Calculated properties

Calculations on LaHfPO$_{6}$ (P312) with hybrid DFT (HSE06) yield a calculated E$_{g}$ (direct) of 5.082 eV and a hole conductivity effective mass (directional harmonic mean) of 1.151 m_e.
With hybrid DFT (HSE06), we obtain for La$_{7}$YO$_{12}$ (Pm) (at 6 gigapascals) a calculated E$_{g}$ (direct) of 4.001 eV and a median photon energy of the optical transitions of 10.03 eV.
With hybrid DFT (HSE06), we obtain for trirutile MgBi$_{2}$O$_{6}$ ((001)-plane biaxial strain: +2%) a calculated E$_{g}$ (direct) of 0.981 eV and a median photon energy of the optical transitions of 6.817 eV. Measurements on MgBi2O6 (P42/mnm) find an optical gap of 1.8 eV (at an unstated temperature, on a degenerate n-type polycrystal).
Calculations on C8H6I4 (P-1) (at 1.5 GPa) with DD-r2SCANH yield a calculated E$_{g}$ (direct) of 4.002 eV.
Calculations on semseyite (Pb$_{9}$Sb$_{8}$S$_{21}$) (+2.25% [100]/[010] shear strain) with hybrid DFT (HSE06) yield a calculated E$_{g}$ (direct) of 2.293 eV, a strain energy per atom of 0.830 meV atom⁻¹ and a shearing stress (τ) of 0.437 GPa. Experiment gives unstrained Pb9Sb8S21 (C2/c) a band gap of 1.5 eV (powder, diffuse reflectance absorption edge).
Calculations on GeSi$_{13}$ (Cm) (+1.6% uniaxial deformation along [010], cell otherwise fixed) with HSE06@PBE yield a calculated E$_{g}$ (direct) of 1.355 eV.
With HSE12s, we obtain for ordered Cd$_{0.75}$Hg$_{0.25}$S$_{0.75}$Se$_{0.25}$ (Amm2) a calculated E$_{g}$ (direct) of 1.513 eV and a hole conductivity effective mass (directional harmonic mean) of 0.344 m_e.
With mTASK, we obtain for ordered MgZr$_{0.5}$Ti$_{0.5}$O$_{3}$ (R3) ((11$\bar{2}$0)-plane biaxial strain: +3%) a calculated E$_{g}$ (direct) of 4.843 eV.